Calculated properties

SG4 predicts that RbYSe2 (R3m) has a theoretical smallest direct gap of 2.558 eV.
r2SCAN gives Pt2Cu5Ni (I4/mmm) (-2% biaxial strain in the (100) plane) an energy relative to the unstrained cell of 9.653 meV/atom and a mean in-plane stress, positive in tension of -6.298 GPa.
PET-OMAD-S+D3(BJ) (machine-learned potential) gives RbGaPH (P6_3mc, hexagonal) an elastic constant C44 of 31.12 GPa, a Poisson's ratio (Hill average) of 0.233, a longitudinal speed of sound in a polycrystal of 4.498 km/s, a transverse speed of sound in a polycrystal of 2.655 km/s and an elastic Debye temperature of 322.3 K.
r2SCAN gives WV2TaC4 (R3m) a volume of 9.9 Å³ per atom.
HSE06 gives BaRuP (P4/nmm) a theoretical band gap of 0.00 eV.
vdW-DF3-opt1 predicts that ordered BeMgSe0.5Te1.5 (P-4m2, tetragonal) has a formation energy of -0.67 eV per atom.
MACE-MPA-0 (machine-learned potential) predicts that NbRh2 (Fd-3m) has a lowest optical phonon at the zone centre (negative if imaginary) of -67.97 cm⁻¹.
OFR2 gives zinc metavanadate (ZnV2O6) (Amm2, orthorhombic) a volume of 14.8 Å³ per atom. In the lab, ZnV2O6 (C2) shows a volume of 11.07 Å³/atom (diffraction).
r2SCAN predicts that Ba2SrB2O6 (R-3m, rhombohedral) has a bulk modulus of 83 GPa.
HSE06 predicts that Ag2BiGaTe4 (I-4) has a theoretical smallest direct gap of 1.662 eV, a hole mass (harmonic mean over directions) of 0.499 m_e, an elastic constant C11 of 47.14 GPa, an elastic constant C12 of 32.78 GPa, an elastic constant C13 of 33.92 GPa and an elastic constant C33 of 49.70 GPa.
r2SCAN gives Ra2LaAsO6 (Fm-3m, cubic) a shear modulus (Hill average) of 68.34 GPa, a Young's modulus (Hill average) of 175.7 GPa, a Poisson's ratio (Hill average) of 0.285, a longitudinal speed of sound in a polycrystal of 5.251 km/s and a transverse speed of sound in a polycrystal of 2.879 km/s.
PBEsol gives Sb2SO6 (C2/c, monoclinic) (-1.5% biaxial strain in the (010) plane) a lowest optical phonon at the zone centre (negative if imaginary) of 58.99 cm⁻¹, a mean electronic relative permittivity of 4.862 and a long-wavelength refractive index (mean over directions) of 2.205.
LDA predicts that ordered Mg0.75Zn0.25O (Cmmm, orthorhombic) (-2% biaxial strain in the (001) plane) has a volume of 8.9 Å³ per atom.
PBEsol gives Ge2ZnS2Te (P3m1, trigonal) (remark: without LO-TO splitting) a highest zone-center phonon of 266 cm⁻¹.
PBEsol gives Zr2MgIn (I4/mmm, tetragonal) an elastic Debye temperature of 293.2 K.
HSE06 predicts that ScHf2Cu3 (P4/mmm) has a theoretical band gap of 0.00 eV.